Cd7Sn (P4/mmm) by r2SCAN -> density of states within about 0.2 eV of the Fermi level 0.352 states/eV per atom
tetrataenite (NiFe), pressure: 5 GPa by EAM (force field) -> volume 10.2 Å³/atom; vs experimental value: NiFe (P4/mmm) at ambient pressure: volume = 11.49 Å³/atom (diffraction)
InAl2GaPAs3 (Pm, #6), under biaxial strain of +1.5% in the (001) plane, other dimensions fixed by PBEsol -> mean distance to the nearest neighbour 2.455 Å, shortest distance from P to its first shell of neighbours 2.381 Å, longest distance from P to its first shell of neighbours 2.564 Å
MoSSe (P-6m2, #187), ε_biax = +3% in the (0001) plane by LDA -> volume 18.9 Å³/atom